PBE predicts that TaNbC₂ in R3̄m (-2.25% [11̄00] uniaxial strain) has a V/N of 11.1 Å^3/atom. LAK predicts that Pb₂TiTaO₆ in Fm3̄m (under 4 GPa) has a V/N of 12.9 Å^3/atom. PET-OMAD-S (machine-learned potential) gives In in Cmme (under 1 GPa) a V/N of 25.0 Å^3/atom. When In (I4/mmm) at ambient pressure is measured, the volume is 25.49 Å³/atom (diffraction). MACE-MPA-0 (machine-learned potential) gives Pb₂ZrNbO₆ in I4mm a V/N of 14.8 Å^3/atom. PBEsol predicts that Mg₂Hg₃Te₅ in Imm2 has a V/N of 34.0 Å^3/atom. PET-OMAD-S (machine-learned potential) predicts that K2AuAlI6 in P4/mmm (at 2 GPa) has a V/N of 34.3 Å^3/atom. PBEsol gives HgS in P6₃mc (ε_biax = +0.75% in the (0001) plane) a V/N of 25.7 Å^3/atom. When unstrained HgS (F-43m) is measured, the volume is 25.05 Å³/atom (diffraction). WC gives α-GeTe in R3m a V/N of 27.0 Å^3/atom. When GeTe (Fm-3m) is measured, the volume is 27.27 Å³/atom (diffraction). PBEsol predicts that In₄Ga₄As₃Sb₅ in Pmm2 has a V/N of 29.2 Å^3/atom. PBE gives WMoO5 in I4mm a V/N of 17.9 Å^3/atom. PBE gives Zr₄Cr₄Si₅P₂ in I4/mmm a V/N of 14.8 Å^3/atom. PET-OMat-S+D3(BJ) (machine-learned potential) predicts that Cs₂MnS₂ in Ibam has a V/N of 32.3 Å^3/atom. In the lab, Cs2MnS2 (Ibam) shows a volume of 33.54 Å³/atom (diffraction). GFN1-xTB (tight binding) gives Al2PAs in R3m a V/N of 21.4 Å^3/atom. PBEsol predicts that Ca₂AuAs in Fm3̄m (ε_biax = -3% in the (110) plane) has a V/N of 21.9 Å^3/atom. MACE-MPA-0 (machine-learned potential) predicts that ScPtSn₂ in P4/mmm has a V/N of 20.5 Å^3/atom. r2SCAN gives PbSiGe₂ in Pm (P1 ordering, 67% unlike pairs) a V/N of 26.0 Å^3/atom. PBE+D3(BJ) gives In₂Ga₂SSe₃ in P3m1 (under 1 GPa) a V/N of 25.2 Å^3/atom. LDA gives GaBP₂ in P3m1 a V/N of 15.3 Å^3/atom. PET-OMat-S (machine-learned potential) gives Ta₄WN₅ in P6̄m2 (-2% [0001] uniaxial strain) a V/N of 10.7 Å^3/atom. SevenNet-l3i5+D3(BJ) (machine-learned potential) gives MgZnO₂ in P3m1 (P3m1 ordering, 33% unlike pairs) a V/N of 12.0 Å^3/atom. r2SCAN predicts that Ca₂ScNbO₆ in P4/mmm has a V/N of 12.9 Å^3/atom. PBE gives Ru₁₁Rh in Pmm2 a V/N of 13.8 Å^3/atom. PBEsol predicts that WAsO5 in Pnma has a V/N of 15.3 Å^3/atom. PBEsol predicts that W₆GaAl in Pm3̄ has a V/N of 15.2 Å^3/atom.